HSE06 run on Na3POSe3 in #36 finished: calculated Eg (direct) = 3.00 eV, calculated band gap in the presence of spin-orbit coupling = 2.99 eV
HSE06 run on Ag3Cr(PO4)2 in C2/m finished: calculated Eg (direct) = 3.42 eV
HSE06 run on MgCoBr4 in #12 finished: calculated Eg (direct) = 3.69 eV
GW (G₀W₀@r2SCAN) run on Ba2LaBiO6 in #12 finished: calculated Eg (direct) = 4.10 eV, Z_VBM = 0.75, renormalisation factor Z at the conduction-band minimum = 0.80, calculated band gap in the presence of spin-orbit coupling = 3.87 eV, calculated direct band gap with SOC = 4.14 eV [expt.: optical gap 1.77 eV (monoclinic double perovskite, powder, diffuse reflectance), band gap 1.6 eV (optical absorption)]
r²SCAN run on Ga(SO4)F in #2 finished: calculated Eg (direct) = 5.28 eV
HSE06 run on BaLaSe2F in P4/nmm finished: calculated Eg (direct) = 0.90 eV, calculated band gap in the presence of spin-orbit coupling = 0.76 eV, calculated direct band gap with SOC = 0.76 eV
r²SCAN run on Cs3KRu2O8 in #164 finished: calculated Eg (direct) = 1.35 eV
HSE06 run on SrSO3 in #11 finished: calculated Eg (direct) = 5.97 eV, calculated band gap in the presence of spin-orbit coupling = 5.97 eV